Computed values

GaAgPd4 (C2/m) was studied in r2SCAN, where its K_0 equals 153 GPa.
Within r²SCAN+rVV10, Te6O11Cl2 (Cmcm) is found to have a mean atomic volume of 16 A^3/atom. Measurements on Te6O11Cl2 (P21/m) find a volume of 16.12 Å³/atom (diffraction).
Within r2SCAN, HfCa6O8 (Fm-3m) is found to have a K_0 of 109 GPa.
Within r²SCAN+rVV10, Ag2CuGeSe4 (I-42m) is found to have a K_0 of 63 GPa.
Within HSE06+D3, InZnAgTe3 (C222_1) is found to have an enthalpy of formation of -0.4 eV/atom.
a (0 1 0)-oriented RuMgO4 surface (P2/c) was studied in HSE06, as a correction to r²SCAN+rVV10, where its HSE06-calculated ionization energy (IE) equals 7.14 eV and its electron affinity χ of the lowest-energy surface calculated with HSE06 equals 5.74 eV.
Within r2SCAN, Ir2Mg3La4 (P2/m) is found to have a mean atomic volume of 28 A^3/atom.
Within r²SCAN+D4, a (0001)-oriented AlGeTe surface (R-3m) is found to have a VBM depth below vacuum of 5.0 eV.